1. CaIn (space group #221), uniaxial strain ε = +2% along [111]: PBEsol+D3 theoretical band gap Eg 0.00 eV
2. TiFeTe4 (space group #10), -3% biaxial strain parallel to (100), zero out-of-plane strain: rVV10 DOS near EF (about ±0.4 eV) 0.737 states/eV per atom, largest local magnetic moment (spin contribution) 1.382 μ_B, average of the two in-plane principal stresses (tension taken as positive) -3.295 GPa
3. SnGe2Si3N8 (space group #6), uniaxial strain ε = +1% along [001]: HSE06@PBE theoretical minimum direct energy gap 3.729 eV
4. SiGe (space group #187), biaxial ε∥ = +1.6%, (10-10) plane: GGA-PBE volume 22.6 Å3/atom
5. Al5AsSb4 (space group R3m), +2% biaxial strain in the (0001) plane: GGA-PBEsol strain perpendicular to the (0001) plane -1.104 %
6. Cd4P6ICl (space group #5), biaxial ε∥ = -1.6%, (010) plane: GLLB-SC electron effective mass m* 0.33 m_e
7. Na2FBr (space group #59), biaxial ε∥ = -1.6%, (100) plane: GGA-PBE volume 19.8 Å3/atom
8. defect chalcopyrite cadmium gallium telluride (space group #82): GGA-PBEsol hole effective mass (harmonic mean over directions) 0.195 m_e
9. tungsten (space group #225): GGA-PBE cell parameter a 4.040 Å, density 18.52 g/cm^3, average nearest-neighbour interatomic distance 2.857 Å; vs measured: W (Im-3m): density = 19.3 g/cm³ (bulk); W (γ (fcc, A1), Fm-3m): a = 4.13 Å (film, 298 K)
10. MoSeTe, 2D slab: GGA-PBE hole effective mass (harmonic mean over directions) 0.818 m_e, average in-plane Young's modulus of the sheet 90.48 N/m
11. ScLaBiFeO6 (space group R3), +1.6% biaxial strain in the (0001) plane: GGA-PBEsol largest local magnetic moment (spin contribution) 3.931 μ_B, strain energy per atom 5.756 meV per atom, average of the two in-plane principal stresses (tension taken as positive) 4.654 GPa
12. selenium (space group #152), biaxial ε∥ = +4.5%, (0001) plane: SCAN theoretical band gap Eg 1.06 eV; vs measured: unstrained Se (hexagonal, P3121): band gap = 1.74 eV (300 K, direct)
13. SrMgCuAs2 (space group #156): GGA-PBEsol density 4.842 g/cm^3, average nearest-neighbour interatomic distance 2.662 Å, cell parameter a 4.188 Å, unit-cell edge length c 7.346 Å, mean As-site bond distance (CN = 4) 2.565 Å
14. MgHgSe2 (space group #160), biaxial ε∥ = +0.8%, (0001) plane: GGA-PBE frequency of the lowest Γ-point optical mode (negative values denote imaginary frequencies) 33.52 cm^-1
15. Sr2HfPbO6 (space group #225), at 5 GPa: LDA (VWN) theoretical band gap Eg 2.96 eV
16. PbCdSeTe (space group #160), biaxial ε∥ = +1.2%, (10-10) plane: HSE06@PBE theoretical band gap Eg 0.42 eV
17. indium(III) phosphide: r2SCAN meta-GGA volume 25.7 Å3/atom; vs measured: volume = 25.03 Å³/atom (diffraction)
18. Zr2SSe3, sheet, on the lattice of Mo2SSe3: r2SCAN meta-GGA (remark: doubtful) DOS near EF (about ±0.2 eV) 0.328 states/eV per atom
19. NaBa2LaTi4O12 (space group #111), using the NaPb2LaTi4O12 cell parameters: GGA-PBE (remark: doubtful) hole effective mass (harmonic mean over directions) 2.152 m_e
20. Pb2ZrSnO6 (space group #123): GGA-PBE enthalpy of formation -1.92 eV/atom
21. In3Ga2AlN6 (space group #156): r2SCAN meta-GGA theoretical minimum direct energy gap 0.544 eV
22. beta-manganese pyrovanadate, biaxial ε∥ = +3%, (100) plane: PET-OMat-S (machine-learned potential) volume 13.6 Å3/atom; vs measured: unstrained Mn2V2O7 (C2/m): volume = 12.85 Å³/atom (diffraction)
23. PbSrTi2O6 (space group P4/mmm): GGA-PBEsol enthalpy of formation -2.79 eV/atom
24. titanium monocarbide (space group #194): GGA-PBE DOS near EF (about ±0.2 eV) 0.116 states/eV per atom